DFT results

Compound; Space group; System; Method; Remark; Magnetic moment [μ_B/atom]; measured
Pt4Ni3; R3; spins ferromagnetic; HSE12s; -; 0.75; -
ZnNi5; Cmmm, #65; -; r2SCAN; -; 0.45; -
Co4Pd5PtNi2; P1, #1; P1 order with 25% unlike pairs; r²SCAN+rVV10; -; 0.97; -
Co6Pd2Sn3Sb; Pmm2, #25; -; v2-sregTM; -; 0.53; -
ZrFeNi6; P4/mmm, #123; -; HISS; -; 0.83; -
La2MnZnAs2S2; P-4m2, #115; -; HSE06; -; 0.00; -
Ta4NbFe; C2/m, #12; -; PBEsol; -; 0.02; -
Fe6PtPdNi2; P4mm, #99; -; PBEsol; -; 1.82; -
MnFe3Pd3Ni; Pmm2; at 4 GPa; PBEsol; -; 1.70; -
DyHO2; P2_1/m, #11; -; PBEsol+SOC; -; 1.23; -
Os2CoGe; F-43m, #216; -; WC; -; 0.43; -
Co2Pd3; C2/m, #12; -; AM05; -; 0.96; -
Co2Ru4Ni6Cu3; C2/m; -2.25% uniaxial strain along [010], other dimensions held; N12; -; 0.10; -
BaPbMnO4; Fmm2, #42; on the lattice of BaCaMnO4; PBEsol; doubtful: it relaxed to a cell whose proportions differ from the given one's by over 8%; 0.00; -
CsRb2MnO4; I-42m; -; LDA; -; 0.25; -
Ba3CoV2O9; P-3m1, #164; -; HSE06; -; 0.20; -
inverse Heusler Mn2CoAl; -; +1.8% shear strain between [110] and [001]; PBEsol; doubtful; 0.50; unstrained Mn2CoAl (F-43m): saturation moment per atom = 0.4875 μB (polycrystal, 5 K, SQUID)
FePdCu2; I-4m2, #119; spins parallel; r2SCAN; -; 0.93; -
MnAu6Li; C2/m; -; PBEsol; -; 0.55; -
NbMn2Ga; Fm-3m, #225; spins alternating (001) planes; PBEsol; -; 0.00; -
Sr2NiO3Br; P4/nmm; on the lattice of Sr2NiO3Cl; r2SCAN; -; 0.14; -
MnCo7; Fm-3m, #225; -; WC; -; 1.47; -
Cs2FeBrF6; I4/mmm, #139; +1.2% uniaxial strain along [110]; LDA+U; -; 0.50; -
EuMgSb; I4/mmm, #139; -; r²SCAN+SOC; -; 2.34; -